rhombohedral Ti2CSi in No. 166 (+1.6% biaxial strain in the (0001) plane) was studied in PBEsol, where its strain normal to the (0001) plane equals -1.073 %. monoclinic Li3IrMn2O6 in No. 12 was studied in r2SCAN, where its net magnetic moment equals 0.67 μB/atom. monoclinic NiAu2AgSn4 in No. 10 was studied in SevenNet-l3i5 (machine-learned potential), where its bulk modulus equals 68 GPa. Within PBE, tetragonal Ca2TiCrO6 in No. 123 is found to have a volume of 11.2 Å³/atom. Within PBEsol, trigonal Sc2InN3 in No. 164 (+2% uniaxial strain along [0001]) is found to have a hole mass (harmonic mean over directions) of 0.411 m_e, an energy relative to the unstrained cell of 5.044 meV/atom and a uniaxial stress, positive in tension of 6.913 GPa. Within PBE, orthorhombic BaSr2Ta3O9 in No. 65 (on the lattice of BaSr2Ru3O9) is found to have a density of states within about 0.4 eV of the Fermi level of 0.214 states/eV per atom. Within PBE, triclinic Rb8GaNbO8 in No. 2 (on the lattice of K8GaNbO8) is found to have a mean distance to the nearest neighbour of 2.265 Å and a mean distance from the Rb site to its 4 nearest neighbours of 2.734 Å. SnSi2Ge3 in Imm2 (+2.4% biaxial strain in the (001) plane) was studied in PBEsol, where its longest distance from Sn to its first shell of neighbours equals 2.665 Å and its strain normal to the (001) plane equals -1.965 %. Within PBEsol, rhombohedral CoAl (cobalt aluminide) in No. 166 (-0.75% uniaxial strain along [11-20]) is found to have a net magnetic moment of 0.31 μB/atom. Within PBE, rhombohedral Ba2LaTaO6 in No. 148 (-2.25% uniaxial strain along [0001], other dimensions held) is found to have a mean electron effective mass of 0.78 m_e. Within PET-OMat-S (machine-learned potential), tetragonal CaHgSn2 in No. 123 is found to have an elastic constant C44 of 9.75 GPa, a Poisson's ratio (Hill average) of 0.336, a longitudinal speed of sound in a polycrystal of 2.840 km/s, a transverse speed of sound in a polycrystal of 1.410 km/s and an elastic Debye temperature of 158.2 K. rutile titania was studied in PBEsol (remark: doubtful), where its static dielectric constant equals 443.4. In the lab, it shows a static permittivity of 85 (rutile, ceramic). rhombohedral PbZnSSe in No. 160 (on the lattice of CdZnSSe) was studied in vdW-DF-cx, where its hole mass (harmonic mean over directions) equals 0.466 m_e. Within PBE0, cubic Ba2SnTiO6 in No. 225 is found to have a theoretical band gap of 4.98 eV. orthorhombic BN (boron nitride) in No. 42 (+2.4% biaxial strain in the (010) plane, other dimensions held) was studied in LDA, where its energy relative to the unstrained cell equals 34.03 meV/atom and its mean in-plane stress, positive in tension equals 25.19 GPa. Within PET-OMat-S (machine-learned potential), trigonal In5BN6 in No. 157 is found to have a volume of 13.8 Å³/atom. Within PBEsol, tetragonal SnPbSeTe in No. 123 (+3% uniaxial strain along [001]) is found to have a mean transverse strain of -0.155 %. Within EAM (force field), trigonal AgCu2Au in No. 156 (-2.4% biaxial strain in the (10-10) plane) is found to have a volume of 14.5 Å³/atom. orthorhombic Zn7SSe6 in No. 44 (+2.4% uniaxial strain along [100]) was studied in PBEsol, where its lattice constant a equals 4.054 Å, its lattice constant b equals 27.73 Å, its lattice constant c equals 5.510 Å, its density equals 5.165 g/cm³, its mean distance to the nearest neighbour equals 2.410 Å and its shortest distance from S to its first shell of neighbours equals 2.332 Å. monoclinic ordered Sn0.5Si0.5O2 in No. 5 was studied in r2SCAN, where its mean electron effective mass equals 0.63 m_e. Within PBEsol, monoclinic ordered Si0.5Ge2.5N4 in No. 6 (-1.2% biaxial strain in the (001) plane) is found to have a longest distance from Si to its first shell of neighbours of 1.773 Å and a strain normal to the (001) plane of 1.024 %. Within PBEsol, monoclinic CuCo2InO4 in No. 12 (+2% biaxial strain in the (001) plane) is found to have a volume of 10.9 Å³/atom. TaNbO5 in Pmn21 (-1.5% uniaxial strain along [001]) was studied in PET-MAD-S 1.6 (machine-learned potential), where its volume equals 13.8 Å³/atom. Within PBEsol, GaAl2N3 in Immm is found to have a lattice constant a of 2.905 Å, a lattice constant b of 4.107 Å, a lattice constant c of 8.719 Å, a density of 5.290 g/cm³, a mean distance to the nearest neighbour of 2.030 Å and a shortest distance from N to its first shell of neighbours of 2.019 Å. trigonal ordered Sc0.5Ga0.5N in No. 156 (+5.4% shear strain between [11-20] and [0001]) was studied in r2SCAN, where its hole mass (harmonic mean over directions) equals 0.925 m_e, its energy relative to the unstrained cell equals 6.712 meV/atom and its shear stress equals 3.041 GPa. Within r2SCAN, cubic ordered Hf0.25Zr0.75N in No. 221 (on the lattice of HfTi3N4) is found to have a Poisson's ratio (Hill average) of 0.302, a longitudinal speed of sound in a polycrystal of 8.908 km/s, a transverse speed of sound in a polycrystal of 4.740 km/s and an elastic Debye temperature of 729.0 K. tetragonal La2FeVO6 in No. 123 was studied in MACE-MPA-0 (machine-learned potential), where its lowest optical phonon at the zone centre (negative if imaginary) equals -96.89 cm⁻¹. Within PBEsol, tetragonal NiCoSi2 in No. 123 (on the lattice of IrCoSi2) is found to have a density of states within about 0.2 eV of the Fermi level of 0.628 states/eV per atom and a mean Fermi velocity of 3.738 10⁵ m/s. CuPt-ordered In0.5Ga0.5P was studied in revPBE+D3(BJ), where its volume equals 22.9 Å³/atom. Within vdW-DF-C09, NiBr2 in R-3m (+0.8% biaxial strain in the (0001) plane) is found to have a net magnetic moment of 0.67 μB/atom. Within r2SCAN, tetragonal LaNiSi in No. 109 (-3% biaxial strain in the (001) plane) is found to have a theoretical band gap of 0.00 eV. In the lab, unstrained LaNiSi (I41md) shows a band gap of 0 eV (a metal, no gap). Within SevenNet-l3i5 (machine-learned potential), rhombohedral InGaZnO4 (IGZO) in No. 160 (+1% uniaxial strain along [11-20]) is found to have an energy relative to the unstrained cell of 0.525 meV/atom and a uniaxial stress, positive in tension of 1.379 GPa.